Calculated properties

Ti3CN2 (P-3m1) by PBE -> formation energy -1.5 eV/atom
CuSe2Tl (I-42d, #122) by PET-OMat-S (machine-learned potential) -> formation energy -0.2 eV/atom; vs measured: formation enthalpy -98 kJ/mol (at 298 K, by electromotive force measurements)
CeLaAl2Si2 (Imm2) by PBE -> formation energy -0.6 eV/atom
Cl3LiN3Na2Sc3 (Cm, #8) by revPBE (remark: doubtful: it includes the strain energy of another functional's geometry) -> formation energy -1.4 eV/atom
Ag3Mg (I4/mmm, #139) by PBE (remark: doubtful: it includes the strain energy of another functional's geometry) -> formation energy -0.2 eV/atom
CdMnTe2 (P312) by SevenNet-l3i5 (machine-learned potential) (remark: not the ground state) -> formation energy -0.2 eV/atom
GeMg2N4Sn (Pc, #7) by PBEsol (remark: doubtful) -> formation energy -0.5 eV/atom
MoPb2 (P6_222, #180) by LDA (remark: doubtful: it includes the strain energy of another functional's geometry) -> formation energy 0.6 eV/atom
ordered Sn0.3125Ge0.6875 (Pm, #6) by r²SCAN -> formation energy 0.1 eV/atom
MgZnSe2 (P63mc) by LDA (remark: doubtful: it includes the strain energy of another functional's geometry) -> formation energy -0.9 eV/atom
Al4N5Y (C2/m, #12) by PBE (remark: doubtful: it includes the strain energy of another functional's geometry) -> formation energy -1.1 eV/atom
HfO4Sn (Cmmm, #65) by SevenNet-0+D3(BJ) (machine-learned potential) -> formation energy -2.7 eV/atom